DFT results

Q: What does r2SCAN give for B2 AlNi [#221]?
A: The cell volume per atom is 11.7 Å^3/atom.
When it is measured, the volume is 11.96 Å³/atom (diffraction).

Q: What does PET-OMat-S (machine-learned potential) give for monoclinic CrMoGe₂S₂ [#10] ((001)-plane biaxial strain: -3%)?
A: The cell volume per atom is 17.1 Å^3/atom.

Q: What does GFN1-xTB (tight binding) give for diamond cubic Si?
A: The cell volume per atom is 22.0 Å^3/atom.
When it is measured, the volume is 20.02 Å³/atom (298 K, diffraction).

Task: estimate the LDA result for rhombohedral Na₄Rh₂HgSi (sodium rhodium mercury silicide) [#160].
Answer: cell volume per atom 16.8 Å^3/atom

Task: estimate the PET-MAD-S 1.6 (machine-learned potential) result for trigonal SrAl₂Si₂ (strontium aluminum silicide) [#164] ((0001)-plane biaxial strain: -3%).
Answer: cell volume per atom 21.9 Å^3/atom

Task: estimate the PBE result for ThCr2Si2-type Co₂BaAs₂ [#139].
Answer: cell volume per atom 19.9 Å^3/atom

Task: estimate the PBE result for rhombohedral Sn₂SeTe [#166] (at a pressure of 1.5 GPa).
Answer: cell volume per atom 29.1 Å^3/atom

Task: estimate the SevenNet-0+D3(BJ) (machine-learned potential) result for orthorhombic SiS₂.
Answer: cell volume per atom 23.7 Å^3/atom
When it is measured, the volume is 24.96 Å³/atom (diffraction).

Q: What does r2SCAN give for orthorhombic W-Mo compound WMo [#67] ((100)-plane biaxial strain: +1%)?
A: The cell volume per atom is 16.0 Å^3/atom.

Task: estimate the optB88-vdW result for hexagonal La₂CdP₂Te [#187].
Answer: cell volume per atom 34.8 Å^3/atom

Task: estimate the GFN1-xTB (tight binding) result for rhombohedral Si₅C₄Sn [#160] (at a pressure of 10 GPa).
Answer: cell volume per atom 13.4 Å^3/atom

Q: What does r2SCAN give for In2Ge2O7 [Fd-3m] (-2% biaxial strain in the (001) plane)?
A: The cell volume per atom is 10.3 Å^3/atom.
Measurements on unstrained In2Ge2O7 (C2/m) find a volume of 12.73 Å³/atom (300 K, diffraction).

Task: estimate the PET-OMat-S (machine-learned potential) result for tetragonal Co-Ni-Ag-Al compound CoNi₂AgAl₄ [#123].
Answer: cell volume per atom 13.0 Å^3/atom

Q: What does PBEsol give for tetragonal Ba₂SrSn₃O₉ (barium strontium tin oxide) [#123]?
A: The cell volume per atom is 13.8 Å^3/atom.

Q: What does rev-vdW-DF2 give for rhombohedral AlNaNBr [#160]?
A: The cell volume per atom is 23.2 Å^3/atom.

Q: What does SevenNet-0 (machine-learned potential) give for rhombohedral Fe-Pd compound FePd [#166]?
A: The cell volume per atom is 13.8 Å^3/atom.

Task: estimate the PET-OMAD-S (machine-learned potential) result for hexagonal Lu-Cu-Sn compound LuCuSn [#186].
Answer: cell volume per atom 20.0 Å^3/atom

Task: estimate the rev-vdW-DF2 result for hexagonal MoSeTe [#187].
Answer: cell volume per atom 23.0 Å^3/atom

Task: estimate the rev-vdW-DF2 result for 1T-PdS₂ [#164].
Answer: cell volume per atom 17.1 Å^3/atom
In experiments on PdS2 (Pbca), the volume is 18.99 Å³/atom (diffraction).

Q: What does PBEsol give for rhombohedral InGa₂AlSe₆ (indium gallium aluminum selenide) [#146] ((0001)-plane biaxial strain: +1.6%)?
A: The cell volume per atom is 22.4 Å^3/atom.

Q: What does PBE give for Ru2Al3 [I4/mmm]?
A: The cell volume per atom is 13.8 Å^3/atom.

Q: What does PBEsol give for InBN2 [P3m1] (at 4 GPa)?
A: The cell volume per atom is 10.2 Å^3/atom.

Task: estimate the LAK result for tetragonal PbSn₄Se₅ (lead tin selenide) [#139].
Answer: cell volume per atom 30.5 Å^3/atom

Task: estimate the rev-vdW-DF2 result for monoclinic Pd₂Se₃S [#7] (at a pressure of 1 GPa).
Answer: cell volume per atom 20.0 Å^3/atom